When MgHg₂Te₃ [Cc, no. 9] is calculated with GGA-PBEsol, the volume is 34.2 Å³ per atom. We ran SG4 on TiAu₄Zn₃ [I4₁/amd, no. 141] and found that its volume is 15.6 Å³ per atom. When AgAl₃ [P6₃/mmc, no. 194] is calculated with OFR2, the volume is 17.8 Å³ per atom. We ran TM on ScAuPd [P4/mmm, no. 123] and found that its volume is 17.3 Å³ per atom. We ran r2SCAN meta-GGA on cotunnite HfO2 [Pnma] (+2% uniaxial strain along [010]) and found that its volume is 9.9 Å³ per atom. Measurements on unstrained HfO2 (P21/c) find a volume of 11.53 Å³/atom (diffraction). We ran PET-MAD-S 1.6 (machine-learned potential) on Ti₅Si [P-62m, no. 189] (at 5 GPa) and found that its volume is 15.5 Å³ per atom. When Sr₂Cu₂HfSe₅ [C2/m, no. 12] is calculated with PET-OMat-S (machine-learned potential), the volume is 23.6 Å³ per atom. We ran rVV10 on C5FeS5 [C2/c] and found that its volume is 22.2 Å³ per atom. When C₅H₁₀N₂O₅ [C2/c, no. 15] is calculated with r²SCAN+D3(BJ), the volume is 8.5 Å³ per atom. Experiment gives C5H10N2O5 (C2/c) a volume of 8.90 Å³/atom (150 K, diffraction). We ran rVV10 on UO₂Br [Cmcm, no. 63] (+2.4% uniaxial strain along [100]) and found that its volume is 21.5 Å³ per atom. When unstrained UO2Br (Cmcm) is measured, the volume is 20.63 Å³/atom (diffraction). When BaIrAlO6 [P-31m] is calculated with N12, the volume is 14.1 Å³ per atom. We ran PET-OMAD-S (machine-learned potential) on TaVMoGa4 [I-4m2] and found that its volume is 14.9 Å³ per atom. When CsAuHgO₂ [Cmme, no. 67] is calculated with r2SCAN meta-GGA, the volume is 22.5 Å³ per atom. We ran GGA-PBEsol on Ba6Mn2N6O [R-3] and found that its volume is 20.1 Å³ per atom. When TlFeSe₂ [C2/m, no. 12] (-1% uniaxial strain along [010]) is calculated with HSE06 hybrid DFT (remark: not the ground state; doubtful), the volume is 26.1 Å³ per atom. Experimentally, unstrained TlFeSe2 (C2/m) has a volume of 25.75 Å³/atom (diffraction). We ran r2SCAN meta-GGA on Cs₂VF₂I₄ [I4/mmm, no. 139] and found that its volume is 40.7 Å³ per atom.